Calculated properties

## triclinic silver titanium niobium oxide (AgTiNbO5) (space group #2)
r²SCAN results
volume: 13.6 Å³/atom

## trigonal manganese rhodium oxide (Mn2RhO6) (space group #162)
r²SCAN results
volume: 9.4 Å³/atom

## monoclinic barium silver telluride (BaAgTe2) (space group #15)
r²SCAN results
volume: 32.3 Å³/atom

## trigonal ScAg2Sn intermetallic (space group #156)
r²SCAN results
volume: 20.2 Å³/atom

## monoclinic Zn3O2(CO3) (space group #5)
r2SCAN+rVV10 results
volume: 12.8 Å³/atom

## tetragonal copper aluminum oxide (CuAl2O4) (space group #141)
HSE results
volume: 9.3 Å³/atom
observed: CuAl2O4 (Fd-3m): volume = 9.40 Å³/atom (diffraction)

## orthorhombic Ti6CuGa intermetallic (space group #25)
r²SCAN results
volume: 16.1 Å³/atom

## monoclinic bismuth gallium titanium sulfide (BiGaTiS5) (space group #11)
r2SCAN+rVV10 results
volume: 22.2 Å³/atom

## alpha-MoSi2 (space group #139)
GGA-PBEsol results
volume: 13.3 Å³/atom
observed: volume = 13.42 Å³/atom (diffraction)

## monoclinic zinc zirconium oxide (Zn2ZrO4) (space group #7)
r2SCAN+rVV10 results
volume: 11.5 Å³/atom

## tetragonal palladium silicide (Pd3Si) (space group #86)
r²SCAN results
volume: 14.3 Å³/atom

## trigonal gallium ruthenium oxide (Ga2RuO6) (space group #150)
r²SCAN results
volume: 10.1 Å³/atom

## rhombohedral ZrSi2N4 (space group #148)
r²SCAN results
volume: 12.1 Å³/atom

## monoclinic zirconium vanadium oxide (ZrV2O6) (space group #8)
r2SCAN+U results
volume: 11.3 Å³/atom

## trigonal TiTaCr intermetallic (space group #156)
r²SCAN results
volume: 15.5 Å³/atom

## orthorhombic LaVAl2 intermetallic (space group #59)
r²SCAN results
volume: 22.2 Å³/atom

## monoclinic molybdenum rhenium oxide (Mo2ReO8) (space group #12)
r2SCAN+U results
volume: 15.2 Å³/atom

## orthorhombic strontium yttrium bismuth selenide (Sr2YBiSe5) (space group #62)
r²SCAN results
volume: 29.7 Å³/atom

## cubic barium rhodium oxide (BaRh2O4) (space group #227)
r²SCAN results
volume: 13.9 Å³/atom

## monoclinic TiRu2 intermetallic (space group #11)
r²SCAN results
volume: 14.2 Å³/atom

## hexagonal Y3BO3N2 (space group #187)
r²SCAN results
volume: 14.8 Å³/atom

## Ti4CoIr (space group P3m1)
r²SCAN results
volume: 15.0 Å³/atom

## orthorhombic gold phosphide (Au3P2) (space group #63), no spin
r2SCAN+rVV10 results
volume: 19.4 Å³/atom

## tetragonal chromium sulfide (Cr3S4) (space group #141)
r²SCAN results
volume: 17.9 Å³/atom
observed: Cr3S4 (C2/m): volume = 15.71 Å³/atom (diffraction)

## monoclinic ScAg3GaBi3 intermetallic (space group #6)
r2SCAN+rVV10 results
volume: 24.0 Å³/atom

## monoclinic Y2C3Sb (space group #12), no spin
r2SCAN+rVV10 results
volume: 19.1 Å³/atom

## cubic GeTe (space group #225)
r2SCAN+rVV10 results
volume: 26.3 Å³/atom
observed: volume = 26.81 Å³/atom (diffraction)

## tetragonal erbium iron carbide (ErFeC) (space group #131)
r²SCAN results
volume: 15.4 Å³/atom

## orthorhombic ordered K0.75Li0.25Ge (space group #62)
r²SCAN results
volume: 29.4 Å³/atom

## HfMo2O5 (space group C2/c)
r²SCAN results
volume: 11.5 Å³/atom

## trigonal nickel gallium antimonide (NiGa2Sb3) (space group #156)
r2SCAN+rVV10 results
volume: 23.0 Å³/atom

## CaAg2WS4 (space group Pma2)
r²SCAN results
volume: 24.4 Å³/atom